Simulation summary

formula	space group	case	observed	functional	remark	result
SmPd2Ge	Pnma, orthorhombic	(201) face	-	r2SCAN	-	γ_surf 1.23 J/m^2
SrW4O12	Im-3m, cubic	-	-	Boltzmann equation in r2SCAN+rVV10	without scattering by electrons; metallic, and in good metals electrons carry most of the heat; the lattice part leaves out scattering by electrons, so may be too high	ratio of largest to smallest principal lattice thermal conductivity at 300 K from the phonon Boltzmann equation at the r²SCAN level 1.00; κ_lat along the lowest-conductivity axis (T = 300 K, BTE, r²SCAN) 19.25 W/m·K; r2SCAN BTE lattice thermal conductivity at 300 K, averaged over x, y and z 19.25 W/m·K; r²SCAN+rVV10 κl,avg at T = 300 K and grain size d = 20 nm 9.03 W/m·K
RbSr2BiO5	P21/c, monoclinic	(101) face	-	r2SCAN+rVV10	-	γ_surf 0.77 J/m^2
ZnFe2V3O11	P-1, triclinic	-	-	r2SCAN+U	-	magnetization M 0.00 Bohr magnetons per atom
ScGaO3	P63cm	-	-	Boltzmann equation in r2SCAN	-	fractional contribution of intermode tunnelling to κph at T = 300 K from the phonon Boltzmann equation in r2SCAN 6.24 %; ratio of largest to smallest principal lattice thermal conductivity at 300 K from the phonon Boltzmann equation at the r²SCAN level 1.04; κ_lat along the lowest-conductivity axis (T = 300 K, BTE, r²SCAN) 12.85 W/m·K; average frequency-normalised phonon linewidth at 300 K (Boltzmann transport, r2SCAN) 1.74 %; r2SCAN BTE lattice thermal conductivity at 300 K, averaged over x, y and z 13.03 W/m·K
barite-type barium selenate	-	(001) face	-	r2SCAN+rVV10	-	γ_surf 0.53 J/m^2
stannite CuZn2GaSe4	I-42m	-	-	r2SCAN with the gap of HSE06, with independent particles	-	film k at 193 nm 1.59; n_film(193 nm) 2.93
Mg3CdSe4	P-43m	-	-	DD-r2SCANH with spin-orbit coupling	-	DD-r²SCANH Eg(min. direct) − Eg(fundamental) 0.00 eV
WTe3O12	R-3, rhombohedral	-	-	r2SCAN+rVV10	-	theoretical density 6.84 g/cc; decomposition energy ΔEd (compound minus competing phases) 8 meV atom⁻¹; cohesive energy Ec 4.45 eV/atom
Au5Sn4Sb	R-3m	-	-	r2SCAN, from the Fermi surface	-	mean plasma frequency 8.15 eV
Ca5Te4S	I-4m2, tetragonal	-	-	HSEsol	-	calculated electronic band gap 3.46 eV
La3Ta2N6	I4/mmm, tetragonal	-	-	r2SCAN, from the optical spectrum	-	free-carrier plasma energy 2.82 eV
PbZrO3 (PZO)	Amm2, orthorhombic	(122) face	-	r2SCAN	-	γ_surf 1.09 J/m^2
CuAl5S8	P-42m, tetragonal	-	-	r2SCAN	-	calculated Eg^dir 2.15 eV
SnV3O8	P1, triclinic	-	-	HSE06	without scattering by spins	κL along a at 300 K (HSE06, BTE) 9.62 W/m·K; bb component of the lattice thermal conductivity tensor at 300 K (BTE with HSE06 force constants) 10.27 W/m·K; c-axis lattice thermal conductivity at 300 K from the Boltzmann transport equation with HSE06 7.63 W/m·K; orientation-averaged phonon thermal conductivity at 300 K excluding phonon-isotope scattering (BTE with the HSE06 hybrid functional) 9.27 W/m·K; κph at 300 K along the most thermally conductive direction, from the BTE at the HSE06 level 10.60 W/m·K
La3MnFeS7	P63	(20-21) surface	-	r2SCAN	may be polar	γ_surf 0.72 J/m^2
Bi3TeS2	P-3m1, trigonal	-	-	r2SCAN+D4	-	formation energy per atom -0.30 eV/atom
NiAs-type chromium antimonide	P63/mmc, hexagonal	-	formation enthalpy -6 kJ/mol (give or take 0.028, at 298 K, by direct synthesis calorimetry)	r2SCAN	-	formation energy per atom -0.15 eV/atom
Ag2BeSiTe4	I-4, tetragonal	-	-	an optimally tuned hybrid (PBE-based, with a spin-orbit correction)	-	calculated direct–fundamental bandgap difference (optimally tuned hybrid functional) 0.23 eV
ZrVO4	P2/c, monoclinic	-	-	Boltzmann equation in the hybrid HSE06	without scattering by spins	lattice thermal conductivity anisotropy ratio κ_max/κ_min at 300 K (BTE, HSE06) 1.78; lattice thermal conductivity along the least conductive direction at 300 K (BTE, HSE06) 5.75 W/m·K; directionally averaged HSE06 κL at 300 K 8.29 W/m·K
Na2Mg5In3	I4/mmm, tetragonal	-	-	r2SCAN+rVV10	-	B0 30 GPa
ZrGe2O6	P-31m, trigonal	-	-	HSE06	-	volume per atom 10.4 Å³ per atom
Ta4BS5	C2/m, monoclinic	-	-	r2SCAN	-	formation energy per atom -1.15 eV/atom
Pa3Ru7P4	C2/m, monoclinic	(001) face	-	r2SCAN	-	γ_surf 1.70 J/m^2